Simulation summary

Compound	Space group	Case	measured	Method	Result
Hf₃PdCoCuAl₃	P6̄	-	-	DFT-r2SCAN	lattice constant a 7.051 Å; lattice constant c 3.365 Å; density 9.689 g/cm³; mean distance to the nearest neighbour 2.556 Å
CaB6	Pm-3m	-	a = 4.152 Å, density 2.45 g/cm³	DFT-PBEsol	lattice constant a 4.130 Å; density 2.474 g/cm³; mean distance to the nearest neighbour 1.860 Å
CaCoNi₂Ga₄	R3̄m	-	-	DFT-r2SCAN	lattice constant a 4.002 Å; lattice constant c 26.99 Å; density 6.591 g/cm³; mean distance to the nearest neighbour 2.520 Å; shortest distance from Co to its first shell of neighbours 2.475 Å; longest distance from Co to its first shell of neighbours 2.479 Å
La₂CoCrO₆	R3̄	-	-	PBE+U	lattice constant a 5.541 Å; lattice constant c 13.23 Å
Sr₂Ca₂Si₃GeN₄	Pm	-	-	DFT-PBEsol	lattice constant a 7.176 Å; lattice constant b 3.648 Å; lattice constant c 7.327 Å; density 4.055 g/cm³; mean distance to the nearest neighbour 1.997 Å; β of the conventional cell 90.09 °
BaLa₂O₄	Cmcm	uniaxially strained by +1.5% along [100]	-	DFT-r2SCAN	lattice constant a 3.683 Å; lattice constant b 11.98 Å; lattice constant c 11.74 Å; density 6.147 g/cm³; mean distance to the nearest neighbour 2.445 Å; shortest distance from La to its first shell of neighbours 2.358 Å
Y₂In₂SeS₅	Cm	-	-	HSE06+D3	lattice constant a 19.91 Å; lattice constant b 4.019 Å; lattice constant c 6.962 Å; density 4.114 g/cm³; mean distance to the nearest neighbour 2.530 Å; β of the conventional cell 110.4 °
Al₂B₃P₄As	R3m	-1% (0001) biaxial strain	-	DFT-r2SCAN	lattice constant a 3.457 Å; lattice constant c 44.01 Å; density 3.119 g/cm³; mean distance to the nearest neighbour 2.083 Å; shortest distance from Al to its first shell of neighbours 2.240 Å; longest distance from Al to its first shell of neighbours 2.374 Å